Simulation summary

compound & symmetry & case & theory & result & measured \\
\hline
half-Heusler MnPtSb & - & - & optB88-vdW & density of states within about 0.4 eV of the Fermi energy 0.310 states/eV per atom; spin polarization around the Fermi energy 69.15 %; maximum spin magnetic moment on a single atom 3.790 Bohr magnetons & ordered moment = 4.02 μB (for Mn, the spin part alone, by x-ray magnetic circular dichroism) \\
NiPt (11$\bar{2}$0) surface & P$\bar{6}$m2 & 5.4 Å thick & DFT-PBEsol & net magnetization 0.55 μB/atom & - \\